CdZn3Se2Te2 in Pm, -1.2% biaxial strain in the (010) plane by PET-MAD-S 1.6 (machine-learned potential) → average volume per atom 26.7 Å³/atom
ordered Zn₀.₅Hg₀.₅S in Pmn2₁, (001)-plane biaxial strain: +0.75% by PET-OMAD-S (machine-learned potential) → average volume per atom 23.2 Å³/atom
Al2AsSb in P3m1, -1% biaxial strain in the (0001) plane by GGA-PBEsol → average volume per atom 25.5 Å³/atom
ScZrSi2As2 in P4mm by HISS → average volume per atom 18.0 Å³/atom
LiLaCoAl₂ in P4/mmm by SevenNet-l3i5 (machine-learned potential) → average volume per atom 19.0 Å³/atom
SrAuP in P6̄m2 by MS2 → average volume per atom 23.2 Å³/atom
MgScCu₄ in F4̄3m, uniaxially strained by +2% along [111] by DFT-LDA → average volume per atom 13.9 Å³/atom
ordered W₀.₅Mo₀.₅Ge₂ in P4/mmm by PET-OMat-S (machine-learned potential) → average volume per atom 15.4 Å³/atom
Ba₃Sc₂Cu₂O₅Te₂ in I4/mmm by GGA-PBEsol → average volume per atom 18.0 Å³/atom
BaYPd₂Ga₂ in P3̄m1 by optB88-vdW → average volume per atom 23.4 Å³/atom
Sn2PbSi in C2 by MS0 → average volume per atom 31.9 Å³/atom
Na3EuBi2S6 in C2/m by r²SCAN → average volume per atom 23.9 Å³/atom
Ba2Cu3S5 in Cmmm by HSE → average volume per atom 24.3 Å³/atom
RbCdBiI₆ in P312, external pressure of 4.5 GPa by DFT-LDA → average volume per atom 36.0 Å³/atom
PtCuAl₄ in R3̄m by HSE → average volume per atom 16.6 Å³/atom
TiV₃In₂C₂ in P3m1 by optB88-vdW → average volume per atom 14.0 Å³/atom
InAl₄Sb₃As₂ in R3m by HSE → average volume per atom 27.8 Å³/atom
CaSb2O6 in C2/m by optB86b-vdW → average volume per atom 14.1 Å³/atom [lab value: CaSb2O6 (P-31m): volume 13.27 Å³/atom (294 K, diffraction)]
Ti2C in Cmcm by DFT-LDA → average volume per atom 12.5 Å³/atom
ordered Zr₃In₀.₅Ga₀.₅ in Pm3̄ by SevenNet-l3i5 (machine-learned potential) → average volume per atom 21.8 Å³/atom
rutile tin dioxide in P4₂/mnm by SOGGA → average volume per atom 12.2 Å³/atom [lab value: volume 11.92 Å³/atom (diffraction)]
Ba₂SrPbTe₃S in Pm by PET-MAD-S 1.6 (machine-learned potential) → average volume per atom 37.4 Å³/atom
Zr₃S₃Se₂Te in P3m1, (0001)-plane biaxial strain: -2.4% by HSE06+D3(BJ) → average volume per atom 22.4 Å³/atom
CaLaRu₂Sn₂ in P4mm by r²SCAN → average volume per atom 24.5 Å³/atom
stannite Cu₂CdSiTe₄ in I4̄2m, uniaxially strained by -2% along [100] by r²SCAN → average volume per atom 27.9 Å³/atom
rock-salt InSe in Fm-3m by OFR2 → average volume per atom 24.6 Å³/atom
InGa2N2As in P3m1, +1.2% biaxial strain in the (10-10) plane by HSE → average volume per atom 16.4 Å³/atom
YSeI in Pmmn, (001)-plane biaxial strain: -3% by sX-LDA → average volume per atom 33.5 Å³/atom
Rb₂AuAgSe₂ in C2/m by optB88-vdW → average volume per atom 35.7 Å³/atom
Ba₂Tl₂O₅ in Ima2 by GGA-PBEsol → average volume per atom 18.0 Å³/atom [lab value: Ba2Tl2O5 (Pnma): volume 18.17 Å³/atom (diffraction)]
RbLi₂P in R3̄m by GGA-PBEsol → average volume per atom 23.1 Å³/atom
Zr2SSeTe2 in P3m1, +1% uniaxial strain along [11-20] by HSE06+D3(BJ) → average volume per atom 25.5 Å³/atom